[HSEsol] NbSi2 (Cmcm): mean atomic volume = 14.6 A^3/atom [experiment: NbSi2 (P6222): volume = 14.60 Å³/atom (diffraction)]